At the r2SCAN level, orthorhombic platinum monogermanide (biaxially strained by -0.75% in the (100) plane) shows a distance from germanium to the furthest atom in its first coordination sphere of 2.683 Å and a strain perpendicular to the (100) plane of 0.850 %.

According to PET-OMAD-S (machine-learned potential), Zr2Si2TeSe [P4mm] has a cell volume per atom of 19.5 Å³/atom.

According to CAM-B3LYP, LiNaO2 [P63/mmc] has a calculated minimum direct energy gap of 7.012 eV.

According to r2SCAN, YCu3Ga2 [Cmmm] has a density of 7.504 g/cm^3, an avg. NN distance r_NN of 2.581 Å, an a-axis lattice constant of 5.193 Å, a lattice parameter b of 8.727 Å, a cell length c of 4.091 Å and a mean Ga-site bond distance (CN = 8) of 2.555 Å.

According to OFR2, AgSr2 [Pnnm] has an average DOS within approximately ±0.2 eV of the Fermi level of 0.719 states/eV per atom.

Experiment gives Al0.8Sc0.2N (alloy, P63mc) a band gap of 5.0 eV (film, absorption edge from spectroscopic ellipsometry). According to r²SCANh, Al4ScN5 [I-4m2] (uniaxial strain ∥ [100]: -0.75%) has a calculated E_g of 3.77 eV.

At the HISS level, ZrMo2N [Cmmm] (same cell size and shape as Hf2ZrN) shows an average DOS within approximately ±0.2 eV of the Fermi level of 0.754 states/eV per atom and a ⟨v_F⟩ of 3.307 10⁵ m/s.

According to HSE06, Ga5P4Bi [R3m] has an average DOS within approximately ±0.2 eV of the Fermi level of 0.052 states/eV per atom.

At the LDA level, WC-type molybdenum monocarbide shows an average DOS within approximately ±0.2 eV of the Fermi level of 0.204 states/eV per atom and a ⟨v_F⟩ of 5.874 10⁵ m/s.

According to PET-OMat-S (machine-learned potential), Ir2FeMn [I-4m2] has a K_0 of 273 GPa.

At the PBE0+SOC level, WSrS4 [I41/a] (remark: without LO-TO splitting) shows a highest optical phonon frequency at Γ of 493 cm⁻¹.

According to PBEsol, AlZr2 [I4/mcm] has an average DOS within approximately ±0.2 eV of the Fermi level of 1.113 states/eV per atom.

According to r²SCAN+D3(BJ), InBr2Cl [C2] has a cell volume per atom of 29.9 Å³/atom.

At the PBEsol level, Ag2CdZr [I-4m2] shows a cell volume per atom of 18.4 Å³/atom.

According to PET-OMat-S (machine-learned potential), ZnCo2Nb [Fm-3m] has a cell volume per atom of 13.0 Å³/atom.

According to r2SCAN, AgPd2S3 [P-3m1] has a cell volume per atom of 18.4 Å³/atom.